Calculated properties

HSE06@PBE gives Cs2SrSnCl6 in P4/mmm a computed smallest direct gap of 2.134 eV.
LDA gives CaMgF4 in Cmmm a computed smallest direct gap of 6.623 eV.
r2SCAN gives Li2CuAl3O6 in C2/m a computed smallest direct gap of 3.134 eV.
HSE06@PBE predicts that TlBiTe2 in R-3m has a computed smallest direct gap of 0.721 eV.
Measurements on unstrained Mo0.5W0.5S2 (alloy, P63/mmc) find a smallest direct gap of 1.86 eV (300 K, A exciton transition energy, exciton binding not added). HSE06@PBE predicts that WMoS4 in Pm ((001) in-plane biaxial strain of +1.5%) has a computed smallest direct gap of 2.147 eV.
PBE gives WMoO6 in P4cc (-0.8% biaxial strain in the (001) plane) a computed smallest direct gap of 0.901 eV.
In experiments on BiOCl (P4/nmm) at ambient pressure, the smallest direct gap is 3.5 eV (298 K, optical absorption). HSE06@PBE predicts that tetragonal BiOCl in P4/nmm (at 4 GPa) has a computed smallest direct gap of 4.082 eV.
PBE0@PBE gives SrAl2ZrO6 in P4/mmm a computed smallest direct gap of 5.035 eV.
GLLB-SC predicts that Ge4SSeTe2 in Pm (sheared by +1.12% between the [100] and [010] axes) has a computed smallest direct gap of 0.848 eV.
HSE06@PBE predicts that WMo3Te8 in Pmm2 has a computed smallest direct gap of 1.243 eV.
LAK gives LaPbAlZrO6 in F-43m (on the lattice of LaPbAlTiO6) a computed smallest direct gap of 4.014 eV.
HSE06@PBE predicts that NaMgHBr2 in Pmmm (at 2 GPa) has a computed smallest direct gap of 5.245 eV.
HSEsol gives TiSiC2 in P63mc a computed smallest direct gap of 1.637 eV.
PBEsol gives TaNbO5 in I4mm a computed smallest direct gap of 1.256 eV.
In the lab, unstrained LaGaO3 (Pnma) shows a band gap of 4.4 eV. HSE06 gives LaGaO3 in Imma (uniaxial [001] strain of -1.5%) a computed smallest direct gap of 5.133 eV.
rev-vdW-DF2 predicts that Al2InN3 in Immm has a computed smallest direct gap of 2.349 eV.